Computed values

Hf5ZrFeSn2 [Amm2] was studied in PBEsol, where its volume per atom equals 20.2 Å³ per atom. Within PBEsol, ZnHg2Se2Te [P1] is found to have a volume per atom of 28.4 Å³ per atom. ScS [P6_3/mmc] was studied in PET-MAD-S 1.6 (machine-learned potential), where its volume per atom equals 17.8 Å³ per atom. Measurements on ScS (Fm-3m) find a volume of 17.23 Å³/atom (diffraction). Within EAM (force field), Co4Pd8NiPt3 [R3m] is found to have a volume per atom of 13.6 Å³ per atom.